crystal	symmetry	system	method	remark	result	measured
hexagonal Ti2GeN	P63/mmc	-	DFT (r2SCAN)	-	basal-plane resistivity due to electron-phonon scattering at 300 K 15.66 uOhm cm; phonon contribution to the c-axis resistivity at 300 K 42.84 uOhm cm; total EPC strength λ 0.468; electron mean free path λ (300 K) 5.463 nm	-
SrGeN2	I-42d	-	hybrid DFT (HSE06)	-	V/N 14 Å3/atom	-
cubic Ir4N	Pm-3m	-	DFT (PBEsol)	without LO-TO splitting	maximum zone-center phonon frequency (no LO-TO splitting) 232 cm⁻¹	-
cubic MgTiRhIn	F-43m	-	MS1	-	V/N 17 Å3/atom	-
trigonal MgHg5Se4Te2	P3m1	-	DFT (r2SCAN)	-	density ρ 7.126 g/cm^3; mean NN distance 2.696 Å; lattice constant a 4.442 Å; c 21.80 Å; mean distance d_avg of the 4 nearest atoms from the Hg site 2.733 Å	-
orthorhombic CoNi2CuAl4	Pmmm	-	SevenNet-l3i5 (machine-learned potential)	-	V/N 12 Å3/atom	-
VIr	Cmcm	-	PBEsol+DMFT	-	maximum long-time d-shell magnetic moment in the paramagnetic phase 0.186 Bohr magnetons; maximum instantaneous local moment of a d shell 1.830 Bohr magnetons; quasiparticle mass enhancement 1/Z 1.237	-
rhombohedral Ca2TlIO6	R3	-	DFT (PBEsol)	-	V/N 15 Å3/atom	-
MgLa2HfO6	C2/m	-	DFT (PBEsol)	doubtful	directional harmonic mean hole mass ⟨1/m_h*⟩⁻¹ 1.555 m_e	-
tetragonal ordered Ta0.5Nb0.5CoSi	P-4m2	+1.5% biaxial strain parallel to (001)	hybrid DFT (HSE06)	doubtful: the step to a band edge, which was taken from another method's bands, may not hold here	computed bandgap 1.6 eV	-
tetragonal barium aluminum tantalate	P4/mmm	-	B3LYP	-	computed direct gap E_g,dir 2.930 eV	-
TiTeSe2S2	P-1	-	r2SCAN+D3(BJ)	without LO-TO splitting	maximum zone-center phonon frequency (no LO-TO splitting) 321 cm⁻¹	-
alpha-cristobalite silicon(IV) oxide	P41212	+0.5% biaxial strain parallel to (001)	DFT (PBEsol)	without LO-TO splitting	maximum zone-center phonon frequency (no LO-TO splitting) 1186 cm⁻¹	unstrained SiO2 (P41212): highest zone-centre phonon 1196 cm⁻¹ (powder, infrared spectroscopy)
Li3GaP2O8	C2/m	-	DFT (r2SCAN)	-	V/N 9 Å3/atom	-
rhombohedral Zr2VMo	R-3m	-	hybrid DFT (HSE06)	-	net magnetization 0.0 μ_B/atom	-
tetragonal Ba5Au2O8	I4/mmm	-	r2SCAN+rVV10	-	formation energy -2.2 eV per atom	-
rhombohedral KInCl3	R3	-	MACE-MPA-0 (machine-learned potential)	-	formation energy -1.5 eV per atom	-
LiLuC2O6	R-3	+2.4% uniaxial strain along [0001], other dimensions held	CAM-B3LYP	-	computed direct gap E_g,dir 10.49 eV	-
TaWSi2C4	P3m1	-	DFT (r2SCAN)	-	lattice constant a 3.150 Å; c 11.03 Å; density ρ 8.215 g/cm^3; mean NN distance 1.943 Å	-
Li2ZnSiS4	Pmn21	-	PBEsol+D3	-	CBM effective mass 0.28 m_e	-
rhombohedral TaNbCuAl3	R3m	ε_[1-100] = -1%, uniaxial	hybrid DFT (HSE06)	-	V/N 15 Å3/atom	-
Ge2Si	I4/mcm	-	DFT (r2SCAN)	-	formation energy 0.6 eV per atom	-
ZrGeO4	I-4m2	-	SCAN0	-	computed bandgap 5.8 eV	-
KGeAs	P3m1	-	DFT (r2SCAN)	-	V/N 27 Å3/atom	-